Computed values

ordered Ga1.5Al0.5S3 (Cm, no. 8) was studied in HSE06 hybrid DFT, where its theoretical E_g (direct) equals 2.197 eV.

The (0001) surface plane of ordered Si0.5Ge0.5 (P63/mmc, no. 194) (d_slab = 19.3 Å, hydrogen termination) was studied in optB88-vdW, where its theoretical E_g (direct) equals 0.865 eV.

Within r2SCAN+D4, a 2D slab of LiOH (P4/nmm, no. 129) (1 layer thick) is found to have a theoretical E_g (direct) of 4.716 eV.

Within HSE06 hybrid DFT, the (100) surface plane of ordered Cd0.2Hg0.8S (Imm2, no. 44) (6.2 Å thin film) is found to have a theoretical E_g (direct) of 1.887 eV.

A 2D slab of GeBi2S2Te2 (R3m, no. 160) (1 layer thick) was studied in DFT-LDA (remark: doubtful: the gap is so narrow that the bands may be crossed or inverted), where its theoretical E_g (direct) equals 0.296 eV.

BaS (P63/mmc, no. 194) was studied in GLLB-SC, where its theoretical E_g (direct) equals 4.950 eV. When BaS (NaCl type, Fm-3m) is measured, the smallest direct gap is 3.94 eV (single crystal, 2 K, direct gap at X point).

A 2D slab of 1T-GeI2 (layer count 2) was studied in HSE06@PBE, where its theoretical E_g (direct) equals 2.917 eV. When bulk GeI2 (P-3m1) is measured, the band gap is 2.59 eV (optical measurement).

Within DFT-LDA, the (100) surface plane of CeO2 (I41/amd, no. 141) (6.4 Å thin film) is found to have a theoretical E_g (direct) of 1.677 eV. In experiments on bulk CeO2 (cubic fluorite, Fm-3m), the smallest direct gap is 3.27 eV (powder, UV-vis absorption).

Within HSE06@PBE, the (0001) surface of hexagonal Na3Sb (P63/mmc) (4.8 Å film) is found to have a theoretical E_g (direct) of 1.098 eV. Measurements on bulk Na3Sb (α, P63/mmc) find a band gap of 1.1 eV.

Within HSE06+D3(BJ), BiSbBr6 (C2, no. 5) is found to have a theoretical E_g (direct) of 2.977 eV.

Within r2SCAN meta-GGA, the (110) surface plane of cubic BAs (11.9 Å thin film) is found to have a theoretical E_g (direct) of 1.533 eV. In experiments on bulk BAs (F-43m), the smallest direct gap is 4.12 eV (298 K, ellipsometry).

The (11-20) surface plane of ordered Ga0.5Al0.5N (P3m1, no. 156) (6.3 Å thin film) was studied in HSE06@PBE, where its theoretical E_g (direct) equals 3.525 eV.